First-principles data

Ba6ZrO8 (Fm-3m) | DFT (PBEsol) | compression modulus 82 GPa
I₃Tl (Pnma), (010) facet, 12.4 Å film | r2SCAN meta-GGA | EA 4.45 eV
CdGe₂O₇Sn (Imma), Sn_Cd (q = 0) center, 44-atom cell | DFT (PBEsol) | computed maximum gap around the Fermi energy 0.366 eV | computed highest occupied to lowest unoccupied eigenvalue gap 0.000 eV
C₃Hf₆N₂O (P1̄) | DFT (PBEsol) | DOS within ~0.4 eV of E_F 0.228 states/eV per atom
MAX-phase InNZr₂, Al_In center, 1 in 8 | DFT (PBEsol) | substitutional energy 0.13 eV
Au₃Cu (Pm3̄m) | r2SCAN meta-GGA | V/N 16.1 Å^3/atom [measured: volume = 15.58 Å³/atom (diffraction)]
CGeTi₃ (Cmcm), (110) facet, 9.1 Å film | r2SCAN meta-GGA | nearest-neighbor distance averaged over all atoms 2.170 angstrom | vertical distance between the film's topmost and bottommost nuclei 8.048 angstrom | shortest interatomic distance d_min 1.948 angstrom
H₆IrNaPb (F4̄3m) | OFR2 (remark: doubtful) | hole conductivity effective mass (directional harmonic mean) 2.358 m_e
IMo₃S₃ (R3̄), Se_I center, 1 in 4 | r2SCAN+SOC | substitutional energy 0.12 eV
Pd₆SbSc (P4/mmm), Ga_Sb center, 1 in 4 | HSE06 hybrid DFT | substitutional energy -0.45 eV
Hf₃SSe₇Sn (P3m1), Vac_Se (q = 0) center (site 3 of 7), 36-atom cell | r2SCAN+D3(BJ) | average outward displacement of the defect's nearest neighbors 0.382 angstrom | maximum host-atom displacement Δr_max 0.400 angstrom
Co₇Ti₂, (001) slab, about 12 Å thick, with Ni for the outermost Co | DFT (PBEsol) | nearest-neighbor distance averaged over all atoms 2.349 angstrom | z_max − z_min of the atomic positions 9.802 angstrom | distance from a substituent to the closest unsubstituted atom of the slab 2.390 angstrom
fluorite-type PtSn₂, (311) facet, 3.9 Å film | DFT-LDA | work function Φ 4.32 eV
BiSc₃Te₂ (I4/mmm), (110) facet, 5.8 Å film | HSEsol | computed energy gap 0.00 eV
Hf6NO (R-3), (11-20) surface, 11.0 Å film | r2SCAN meta-GGA | DOS within ~0.2 eV of E_F 0.697 states/eV per atom
Bi₂CaO₄ (R3̄m), nanosheet, 2 layers | HSE06 hybrid DFT | ionization energy 4.87 eV